Simulation summary

Calculations on A-gadolinium sesquioxide (-3% [1-100] uniaxial strain) with DFT (PBEsol) yield a lowest ω_opt(Γ) (< 0 if imaginary) of 102.4 cm-1.
Calculations on ordered Sn0.125Si0.875 (P3m1) (under uniaxial strain of +3.6% in the [0001] direction, other dimensions fixed) with DFT (r2SCAN) yield a near-Fermi-level density of states (DOS, window half-width ≈ 0.2 eV) of 0.080 states/eV per atom, an elastic strain energy of 17.00 meV/atom and a uniaxial stress (+ tensile, − compressive) of 6.697 GPa.
Calculations on O5SnW (Pm) (ε_biax = +1.6% in the (001) plane, all other strains zero) with DFT (PBEsol) yield a nearest-neighbor distance averaged over all atoms of 1.900 angstrom, a minimum first-shell distance around O of 1.798 angstrom and a longest O bond length in the first coordination shell of 2.198 angstrom.
With DFT (r2SCAN), we obtain for lead(II) zirconate (PbZrO3) (Amm2) an atomic volume of 14.7 Å³/atom. Measurements on it find a volume of 14.36 Å³/atom (diffraction).
Calculations on CdCu2O4Sn (P-3m1) ([1-100]–[11-20] shear strain: +1.2%) with DFT (PBEsol) yield a total magnetic moment per atom of 0.08 Bohr magnetons per atom.
With DFT (PBE), we obtain for ordered NbW0.5Mo0.5 (Pmm2) ((001) biaxial strain, ε = -1%) an atomic volume of 16.7 Å³/atom.
Calculations on O6PbSrTi2 (I-42m) with DFT (PBE) yield a lattice parameter a of 5.581 angstrom, a lattice parameter c of 7.920 angstrom, a crystallographic density Dx of 6.550 g/cc, a nearest-neighbor distance averaged over all atoms of 2.122 angstrom, a minimum first-shell distance around Sr of 2.692 angstrom and a longest Sr bond length in the first coordination shell of 2.903 angstrom.
Calculations on CuO2Sn (P4mm) with r2SCAN+D3(BJ) yield a formation energy from the elements of -0.90 eV/atom.